DFT results

When CdTeMoO₆ (P4̄2₁m, #113) (+2% biaxial strain in the (001) plane, other dimensions held) is calculated with PBE+D3(BJ) (remark: without LO-TO splitting), the highest zone-center phonon frequency is 941 cm-1. When a freestanding sheet of GaS (gallium(II) sulfide) (+1.2% biaxial strain in its plane) is calculated with DFT (PBE) (remark: without LO-TO splitting), the highest zone-center phonon frequency is 349 cm-1. We ran MACE-MPA-0 (machine-learned potential) on HfMo3N4 (P2/m) (remark: without LO-TO splitting) and found that its highest zone-center phonon frequency is 596 cm-1. We ran PET-OMat-S (machine-learned potential) on Hf₂NbCN₂ (I4mm, #107) (remark: without LO-TO splitting) and found that its highest zone-center phonon frequency is 580 cm-1. We ran PET-MAD-S 1.6 (machine-learned potential) on Y₂TlAs₃ (P6̄m2, #187) (remark: without LO-TO splitting) and found that its highest zone-center phonon frequency is 193 cm-1. When CsCl-type LiAg (Pm-3m) (+1% uniaxial strain along [110]) is calculated with DFT (PBEsol) (remark: without LO-TO splitting), the highest zone-center phonon frequency is 343 cm-1. When K₃TaO₈ (I4̄2m, #121) (-0.75% biaxial strain in the (001) plane) is calculated with r²SCAN+D3(BJ)-ATM (remark: without LO-TO splitting), the highest zone-center phonon frequency is 906 cm-1. As measured, unstrained K3TaO8 (I-42m) has a highest zone-centre phonon of 833 cm⁻¹ (powder, room-temperature Raman). When AgCuIn4 (I422) is calculated with vdW-DF-C09 (remark: without LO-TO splitting), the highest zone-center phonon frequency is 206 cm-1. We ran GFN1-xTB (tight binding) on BN (boron nitride) (P6̄m2, #187) (at 1 GPa) (remark: without LO-TO splitting) and found that its highest zone-center phonon frequency is 1260 cm-1. As measured, BN (hexagonal layered (h-BN), P63/mmc) at ambient pressure has a highest zone-centre phonon of 1365 cm⁻¹ (powder, Raman spectroscopy). We ran DFT (PBEsol) on chalcopyrite NaPN2 (I-42d) (-2.4% biaxial strain in the (001) plane) (remark: without LO-TO splitting) and found that its highest zone-center phonon frequency is 1107 cm-1. When LiMgAs (P4/nmm, #129) is calculated with PET-OMat-S (machine-learned potential) (remark: without LO-TO splitting), the highest zone-center phonon frequency is 411 cm-1. When a freestanding sheet of HfS₂ (hafnium disulphide) is calculated with PET-MAD-S 1.6 (machine-learned potential) (remark: without LO-TO splitting), the highest zone-center phonon frequency is 316 cm-1. When ordered W₀.₅Mo₀.₅S₂ (P6̄m2, #187) (+1% uniaxial strain along [0001]) is calculated with GFN1-xTB (tight binding) (remark: doubtful: it relaxed to a cell whose proportions differ from the given one's by over 8%; without LO-TO splitting), the highest zone-center phonon frequency is 444 cm-1. When HfTe₂ (hafnium ditelluride) (P3̄m1, #164) (+2.4% uniaxial strain along [0001]) is calculated with DFT-LDA (remark: without LO-TO splitting), the highest zone-center phonon frequency is 183 cm-1. We ran SevenNet-l3i5 (machine-learned potential) on L10 AuAg (P4/mmm, #123) (+1% biaxial strain in the (100) plane, other dimensions held) (remark: without LO-TO splitting) and found that its highest zone-center phonon frequency is 141 cm-1. When HfC (hafnium monocarbide) (Fm3̄m, #225) (on the lattice of NbC) is calculated with DFT-LDA (remark: doubtful; without LO-TO splitting), the highest zone-center phonon frequency is 562 cm-1.